First-principles data

Formula & Space group & System & Functional & Remark & Result & expt. \\
\hline
rhombohedral InB$_4$AsSb$_4$ & R3m & - & AM05 & - & average DOS within approximately ±0.2 eV of the Fermi level 0.226 states/eV per atom & - \\
AlGaSe5 & I-4 & at 0.5 GPa & r2SCAN & without LO-TO splitting & top zone-centre optical mode 385 cm^-1 & - \\
InRb$_{2}$KF$_{4}$ & Pm & - & r2SCAN & - & conduction-band effective mass 0.86 m_e & - \\
tetragonal Ca$_3$Ti$_2$O$_7$ & I4/mmm & - & GW (G0W0@r2SCAN) & - & calculated smallest valence-to-conduction band gap at the same k-point 4.186 eV & Ca3Ti2O7 (Cmc21): band gap 3.94 eV (single crystal, 300 K, optical absorption) \\
trigonal GaBP$_2$ & P3m1 & -3% biaxial strain in the (0001) plane & PET-OMAD-S+D3(BJ) (machine-learned potential) & - & frequency of the lowest Γ-point optical mode (negative values denote imaginary frequencies) 51.17 cm^-1 & - \\
monoclinic Ta$_3$Nb$_3$As$_3$Sb$_2$P & C2 & -2.25% biaxial strain in the (001) plane & PBEsol & without LO-TO splitting & top zone-centre optical mode 364 cm^-1 & - \\
tetragonal In$_2$GaAlAs$_4$ & P$\bar{4}$m2 & on the lattice of In2GaAlSb4 & PET-OMat-S+D3(BJ) (machine-learned potential) & without LO-TO splitting & top zone-centre optical mode 283 cm^-1 & - \\
monoclinic Pb$_5$SnS$_2$Te$_4$ & Pm & -3.6% biaxial strain in the (100) plane & r2SCAN+rVV10 & - & E(ε) − E(0) 16.69 meV/atom; average in-plane stress (tensile positive) -2.446 GPa & - \\
CdTi5 & P-6m2 & at 10 GPa & r2SCAN & without LO-TO splitting & top zone-centre optical mode 291 cm^-1 & - \\
trigonal SrSbBiO$_6$ & P312 & - & PBEsol & without LO-TO splitting & top zone-centre optical mode 627 cm^-1 & - \\
rhombohedral Ga$_4$AlN$_4$As & R3m & - & r2SCAN & - & average DOS within approximately ±0.2 eV of the Fermi level 0.103 states/eV per atom & - \\
CdHg3ZnSe5 & R3m & - & PBEsol & - & C$_{44}$ 14.24 GPa; Voigt-Reuss-Hill Poisson ratio ν$_{VRH}$ 0.364; longitudinal wave speed c$_L$ in a polycrystal 3.231 km s⁻¹; transverse wave speed c$_T$ in a polycrystalline solid 1.492 km s⁻¹; Debye temperature from elastic constants 166.1 K & - \\
CdZn3O4 & P3m1 & - & PBEsol & - & volume per atom 13 Å^3/atom & - \\
CuAu-ordered CuGaS$_2$ & - & - & r2SCAN & doubtful: two programs disagree under PBEsol & volume per atom 19 Å^3/atom & CuGaS2 (I-42d): volume 18.72 Å³/atom (diffraction) \\
rhombohedral Na$_3$TeO$_3$F$_3$ & R3 & - & HSE06 & doubtful: two programs disagree under PBEsol & c lattice constant 14.59 Å; distance from fluorine to the closest atom in its first coordination shell 2.020 Å; longest center-to-vertex distance in the F coordination polyhedron 2.020 Å & - \\
trigonal Nb$_4$V$_3$Mo$_2$ & P$\bar{3}$m1 & - & HISS & - & volume per atom 16 Å^3/atom & - \\
cubic BeTe & F$\bar{4}$3m & +6.75% shear strain between [110] and [001] & r2SCAN & - & average nearest-neighbour interatomic distance 2.409 Å; distance from beryllium to the closest atom in its first coordination shell 2.409 Å; longest center-to-vertex distance in the Be coordination polyhedron 2.497 Å & - \\
tetragonal Au$_2$InSn$_3$ & P$\bar{4}$m2 & - & r2SCAN & - & ρ$_{calc}$ 9.645 g/cm³; average nearest-neighbour interatomic distance 2.889 Å; length of lattice vector a 4.732 Å; c lattice constant 6.649 Å; first-shell ⟨d⟩ at the Sn site 3.042 Å & - \\
monoclinic SrBi$_2$O$_4$ & C2/m & -1.5% biaxial strain in the (100) plane & PET-OMAD-S+D3(BJ) (machine-learned potential) & without LO-TO splitting & top zone-centre optical mode 647 cm^-1 & - \\
CsBrF2 & Pnnm & +1.5% biaxial strain in the (010) plane & SevenNet-0 (machine-learned potential) & doubtful: it relaxed to a cell whose proportions differ from the given one's by over 8% & volume per atom 30 Å^3/atom & - \\
orthorhombic MgSc$_3$O & Pmmm & - & PBEsol & - & average DOS within approximately ±0.2 eV of the Fermi level 0.718 states/eV per atom; G$_{Hill}$ 49.67 GPa; polycrystalline Young's modulus (Hill) 122.6 GPa; ħω_p (directional average) 3.223 eV; directionally averaged resistivity–mean free path product 16.75 10⁻¹⁶ Ω m²; Voigt-Reuss-Hill Poisson ratio ν$_{VRH}$ 0.234 & - \\
tetragonal Mg$_2$ZnN$_2$ & I4/mmm & - & r2SCAN & - & average κ$_L$ at 300 K 17.87 W m-1 K-1; in-plane (⊥ c) lattice thermal conductivity at 300 K 16.61 W m-1 K-1; phonon thermal conductivity along the c-axis at 300 K 20.38 W m-1 K-1; mean κ$_{lat}$ of the monoisotopic crystal at T = 300 K 19.05 W m-1 K-1 & - \\
Cd2Mg2S3Se & Amm2 & - & PBEsol & - & frequency of the lowest Γ-point optical mode (negative values denote imaginary frequencies) 38.63 cm^-1; mean electronic dielectric constant ε$_∞$ 5.299; average κ$_L$ at 300 K 7.307 W m-1 K-1; mean κ$_{lat}$ of the monoisotopic crystal at T = 300 K 7.517 W m-1 K-1; long-wavelength refractive index n$_∞$ averaged over polarisation directions 2.302 & - \\
Cs2LiAlCl6 & Fm-3m & at 1 GPa & PBE0-1/3 & - & calculated smallest valence-to-conduction band gap at the same k-point 6.881 eV & - \\